formula & space group & experimental value & theory & mean atomic volume [Å^3/atom] \\
\hline
NaSr6N3I4 & R-3m & - & r2SCAN+rVV10 & 27.2 \\
Ag2ZnBr4 & Fd-3m & - & r2SCAN+rVV10 & 26.0 \\
KCoO2 & P4/nmm & volume = 14.36 Å³/atom (diffraction) & r2SCAN+U & 14.3 \\
K2NaScBr6 & R3 & - & r²SCAN & 32.1 \\
PtBi2 & P31m & PtBi2 (Pa-3): volume = 25.08 Å³/atom (diffraction) & r2SCAN+rVV10 & 26.0 \\
GdY2Zn3 & P-3m1 & - & r²SCAN & 22.8 \\
YCo2Al2C & P4/mmm & - & r²SCAN & 13.7 \\
ThNI & R-3m & - & r2SCAN+rVV10 & 26.4 \\
InOI & Pmmn & - & HSE06+D3 & 23.3 \\
CuAl5S8 & F-43m & - & r2SCAN+rVV10 & 17.5 \\
TlBi2CuS4 & R3m & - & r²SCAN & 24.6 \\
LiAlS2 & P1 & - & r²SCAN & 19.7 \\
Cs5GdO4 & Cmc2_1 & - & r²SCAN & 29.6 \\
Pa3As & Pm-3m & - & GGA-PBE & 22.2 \\
tetragonal LaPt2Ge2 & - & - & r²SCAN & 19.5 \\
MgAl2Te4 & R-3m & - & r2SCAN+rVV10 & 30.8 \\
KCaF3 & Pnma & - & r²SCAN & 16.5 \\
AlTe2 & C2/m & - & r2SCAN+rVV10 & 31.8 \\
LiLa2Ru & Fm-3m & - & r2SCAN+rVV10 & 23.7 \\
Ag11As & C2/m & - & GGA-PBEsol & 16.8 \\
SrMo2N3 & P-6m2 & - & r2SCAN+rVV10 & 11.4 \\
ordered Mg0.5Zn0.5O & Pmmn & - & r²SCAN & 9.5 \\
Zr4Cu7Al4 & Pm & - & r²SCAN & 15.9 \\
Mg2SCl2 & R-3m & - & optB86b-vdW & 20.4 \\
TaVO5 & C2/c & TaVO5 (Pnma): volume = 16.19 Å³/atom (diffraction) & r2SCAN+rVV10 & 13.7 \\
TiTeSe & P3m1 & - & r2SCAN+D4 & 25.6 \\
La3InO6 & R-3 & - & r²SCAN & 16.9 \\
Pd2ZrIn & Fm-3m & - & r²SCAN & 17.8 \\
LaOBr & Cmcm & LaOBr (P4/nmm): volume = 21.31 Å³/atom (diffraction) & r2SCAN+D4 & 25.1 \\
La3Ni2Cu2Zn4 & Immm & - & GGA-PBEsol & 18.2 \\
Li2MgGeO4 & P4_122 & - & r²SCAN & 8.7 \\
ZrSb & Cmcm & - & r²SCAN & 23.8 \\